Simulation summary

Within PET-OMat-S (machine-learned potential), a two-dimensional crystal of CaH2O2 (+3% biaxial strain in its plane) is found to have a lowest optical phonon frequency at Γ (imaginary shown as negative) of 223.4 cm-1. HfZrTaN3 (P3m1) was studied in GGA-PBEsol, where its formation energy from the elements equals -1.7 eV/atom. cubic TiHfSrBaO6 (F-43m, No. 216) was studied in SCAN, where its me* equals 0.67 m_e. monoclinic Al4NiPt2Co (Pm, No. 6) was studied in SevenNet-0 (machine-learned potential), where its formation energy from the elements equals -0.8 eV/atom. Within GGA-PBEsol, orthorhombic Ti3TaSi4 (Pmmm, No. 47) (-1.5% uniaxial strain along [100]) is found to have a maximum first-shell bond length around silicon of 2.906 Å and a mean strain normal to the load axis of 0.506 %. AgInCuSn (Pm) (-1% uniaxial strain along [001]) was studied in LDA, where its electronic density of states near the Fermi level (within about 0.2 eV) equals 0.346 states/eV per atom. Within GFN1-xTB (tight binding), tetragonal ordered Ge0.75Si0.25 (P-4m2, No. 115) (-3% biaxial strain in the (100) plane) is found to have a strain energy per atom of 17.76 meV per atom and an avg. in-plane stress (+ = tension) of -3.779 GPa. Within HSE06@PBE, cubic ordered Mg0.5Zn0.5O (Fd-3m, No. 227) is found to have a theoretical band gap of 4.9 eV. Experiment gives Mg0.5Zn0.5O (alloy) a band gap of 4.5 eV (film, metastable solid solution). Within GGA-PBE, Ga4Se3Te3 (Pm) (remark: doubtful: the gap is so narrow that the bands may be crossed or inverted) is found to have a theoretical min. direct gap of 0.090 eV. rhombohedral CaCNAs (R3m, No. 160) was studied in mBJ (remark: doubtful), where its theoretical band gap equals 0.0 eV. Within SevenNet-l3i5+D3(BJ) (machine-learned potential), trigonal Al4TeSeS2 (P3m1, No. 156) (+1% biaxial strain in the (0001) plane) is found to have a strain energy per atom of 1.484 meV per atom and an avg. in-plane stress (+ = tension) of 0.949 GPa. Within PBE+D3(BJ), trigonal BiPTe (P3m1, No. 156) is found to have a volume per atom of 27 A^3/atom. Within GGA-PBE, monoclinic NiPt3Ge2Si2 (Pm, No. 6) (+2.4% biaxial strain in the (001) plane, other dimensions held) is found to have an average nearest-neighbor distance ⟨dNN⟩ of 2.457 Å, a minimum first-shell coordination distance d_min of Ni of 2.398 Å and a maximum first-shell bond length around nickel of 3.157 Å. orthorhombic Zn2MgO3 (Imm2, No. 44) (at 5 GPa) was studied in HSE06@PBE, where its theoretical band gap equals 3.4 eV. Measurements on Zn2MgO3 (alloy, P63mc) find a band gap of 3.99 eV (film, optical transmission). tetragonal PbSiGe2 (P-4m2, No. 115) was studied in PET-OMAD-S (machine-learned potential), where its lowest optical phonon frequency at Γ (imaginary shown as negative) equals 50.03 cm-1. AuCu3-type ScIn3 (Pm-3m) was studied in CHGNet 0.3.0 (machine-learned potential), where its bulk modulus B equals 52 GPa. A two-dimensional crystal of CdCl2 (cadmium chloride) (+1% uniaxial strain in its plane, at right angles to a shortest lattice vector) was studied in SevenNet-0+D3(BJ) (machine-learned potential), where its lowest optical phonon frequency at Γ (imaginary shown as negative) equals 110.2 cm-1. Within GGA-PBE, orthorhombic PdTiZrSi3 (Amm2, No. 38) (remark: doubtful: it includes the strain energy of another functional's geometry) is found to have a formation energy from the elements of -0.5 eV/atom. ScGeBi3Se7 (P3m1) was studied in SCAN, where its theoretical band gap equals 0.8 eV. hexagonal PdNi (P-6m2, No. 187) was studied in PBE+D2, where its volume per atom equals 13 A^3/atom. tetragonal TiNbN2 (P4/mmm, No. 123) (-2% biaxial strain in the (100) plane) was studied in MACE-MPA-0 (machine-learned potential), where its strain energy per atom equals 11.59 meV per atom and its avg. in-plane stress (+ = tension) equals -9.310 GPa. hexagonal WTiN2 (P-6m2, No. 187) (P-6m2 order with 25% unlike pairs) was studied in MS2 (remark: doubtful: it includes the strain energy of another functional's geometry), where its total energy minus that of the P-6m2 configuration in which 8% of pairs are unlike equals -193.5 meV per atom. monoclinic ordered Hg0.25Zn0.75S (Pm, No. 6) (+1% biaxial strain in the (010) plane) was studied in r²SCAN (remark: without LO-TO splitting), where its highest-frequency Γ mode without LO–TO splitting equals 335 cm-1. tetragonal AlGa2PAs2 (I-4m2, No. 119) (+3% biaxial strain in the (001) plane) was studied in GFN1-xTB (tight binding), where its strain energy per atom equals 10.04 meV per atom and its avg. in-plane stress (+ = tension) equals 2.283 GPa.